DFT results

At the r2SCAN level, YNbO4 (space group Cmmm) (at 2.5 GPa) shows a calculated band gap Eg of 2.71 eV. In experiments on YNbO4 (monoclinic fergusonite, C2/c) at ambient pressure, the band gap is 4.55 eV (powder, UV-vis diffuse reflectance).
At the GW (G0W0@PBEsol) level, wurtzite FLi (space group P63mc) shows a calculated min. direct gap of 12.02 eV. Experimentally, FLi (Fm-3m) has a band gap of 13.6 eV (direct).
According to WC, rhombohedral Ge3Si5 (space group R3m) (remark: doubtful: it includes the strain energy of another functional's geometry) has a formation energy of 0.02 eV per atom.
At the PET-MAD-S 1.6 (machine-learned potential) level, a nanosheet of Cl2ORu (-1% biaxial strain in its plane) (remark: without LO-TO splitting) shows a maximum zone-center phonon frequency (no LO-TO splitting) of 913 cm-1.
According to PBEsol, SnReS4 (space group P3m1) has a mean density of states in a window of roughly ±0.2 eV centred on EF of 0.424 states/eV per atom, a spin polarisation in the vicinity of the Fermi level of 73.11 % and a largest on-site spin moment of 0.638 μB.
At the r2SCAN level, monoclinic BaCaMg4P4 (space group P2/m) shows a cell volume per atom of 23.4 Å³ per atom.
According to r2SCAN, NaCl-type SbSn has a mean density of states in a window of roughly ±0.2 eV centred on EF of 0.389 states/eV per atom and an average vF of 14.43 10⁵ m/s.
According to SevenNet-0 (machine-learned potential), LaLuO3 (space group P3m1) (remark: doubtful: the cell is unstable against strain in DFT) has an elastic constant C11 of 182.6 GPa, an elastic constant C12 of 151.6 GPa, an elastic constant C13 of 75.33 GPa, an elastic constant C33 of 143.7 GPa and an elastic constant C44 of 54.06 GPa.